| Crystal | Space group | System | Theory | Remark | Result | experimental value |
|---|---|---|---|---|---|---|
| rosiaite-type lead metaantimonate | - | - | DFT-r2SCAN | - | hole effective mass (harmonic mean over directions) 0.678 mₑ | - |
| fluorite-type AuGa₂ | - | - | DFT-PBEsol | - | a 6.086 Å; volumetric mass density 9.914 g/cm³; average distance from each atom to its closest neighbor 2.635 Å; mean nearest-neighbour (NN) distance of gallium for a coordination number of 4 2.635 Å | a = 6.075 Å (fluorite type) |
| rock-salt CsF | Fm-3m | -3% biaxial strain in the (001) plane | DFT-PBEsol | - | calculated Eg (direct) 5.428 eV | - |
| beta-brass (CuZn) | Pm3̄m | - | r²SCAN+SOC | - | V/N 12.4 Å3/atom | volume 12.77 Å³/atom (diffraction) |
| orthorhombic VWSi₄ | Cmmm | - | DFT-r2SCAN | - | E_form -0.36 eV atom⁻¹ | - |
| tetragonal InAl₂Sb₂As | I4̄m2 | - | PET-OMat-S (machine-learned potential) | - | V/N 29.7 Å3/atom | - |
| tetragonal Hf₂Pd | I4/mmm | (001) in-plane biaxial strain of +1% | DFT-r2SCAN | without LO-TO splitting | maximum zone-center phonon frequency (no LO-TO splitting) 174 cm-1 | - |
| trigonal ordered Mg₀.₅Zn₀.₅O | P3m1 | (0001) in-plane biaxial strain of +1.5% | DFT-PBE | - | calculated band-gap energy 1.82 eV | Mg0.5Zn0.5O (alloy): band gap 4.5 eV (film) |